Computed values

According to r²SCAN, orthorhombic yttrium germanide Y3Ge5 [Fdd2] has a net magnetization of 0.0 Bohr magnetons per atom.

At the r²SCAN level, cubic aluminum titanium oxide AlTi2O4 [Fd-3m] shows a mean absorption cross section per unit volume of a small sphere in water at wavelengths from 700 to 1350 nm of 13.6 μm² per μm³ and a mean absorption cross section per unit volume of a small sphere in water at wavelengths from 400 to 700 nm of 37.8 μm² per μm³.

According to Boltzmann equation in PET-OMat, on a structure that the potential relaxed and DFT didn't, rhombohedral magnesium nickel oxide Mg4NiO5 [R-3m] (temperature: 300) has an average phonon thermal conductivity at 300 K from Boltzmann transport with an ML potential of 16.74 W/m·K, a κL,avg (300 K, isotopically pure, BTE, MLIP) of 18.34 W/m·K, a mean relative phonon linewidth at 300 K (BTE, machine-learning potential) of 1.11 %, a MLIP-BTE ratio of four-phonon to total scattering for heat-conducting modes at T = 300 K of 9.4 % and a Λ at κ_cum/κL = 0.5 (MLP-based phonon BTE, 300 K) of 18.1 nm.

At the HSE06 level, orthorhombic SiTe2 [Fdd2] shows a calculated band gap Eg of 1.8 eV.

According to r²SCAN, tetragonal potassium rhodium arsenide KRh2As2 [I4/mmm] (spin-orbit: if heavy) has a r2SCAN electron-phonon resistivity at 300 K in the lowest-resistivity direction, including any SOC correction of 16.91 μΩ-cm, a ratio of worst-direction to best-direction resistivity in r2SCAN, after any SOC correction of 8.38, a ρph(77 K) from Ziman's formula (r2SCAN, with any SOC correction) of 3.88 μΩ-cm, a temperature coefficient of the phonon-limited resistivity at 300 K (r2SCAN, with any spin-orbit correction) of 0.360 % per K, a Drude relaxation time at 300 K of 17.7 fs and a Drude plasma frequency calculated with r2SCAN of 3.40 eV.

According to r²SCAN, cubic indium gallium nitride InGa3N4 [P-43m] (temperature: 300) has a phonon thermal conductivity κph in the direction where it is highest, from the Boltzmann equation with r2SCAN at 300 K of 93.72 W/m·K, an average lattice thermal conductivity κL at 300 K without isotope scattering (Boltzmann transport equation, r2SCAN) of 105.93 W/m·K, a proportion of heat-carrying phonon scattering due to four-phonon interactions in an r2SCAN BTE calculation at 300 K of 5.0 %, a r2SCAN BTE mean free path Λ50 at 50% thermal conductivity accumulation at 300 K of 237.1 nm, a κ_lat along the a axis at 300 K from the phonon Boltzmann equation in r2SCAN of 93.72 W/m·K and a κph(300 K) parallel to b from the Peierls–Boltzmann equation at the r²SCAN level of 93.72 W/m·K. When In0.25Ga0.75N (alloy, P63mc) is measured, the thermal conductivity is 2.8 W/(m K) (film, 608 nm, 295 K, time-domain thermoreflectance).

At the vdW-DF-cx level, orthorhombic rhodium telluride RhTe2 [Pnnm] shows an enthalpy of formation of -0.4 eV per atom.

According to GGA-PBEsol, a (110) slab of cubic barium palladium sulfide BaPdS [P213] has an E_vac − E_VBM of 2.1 eV.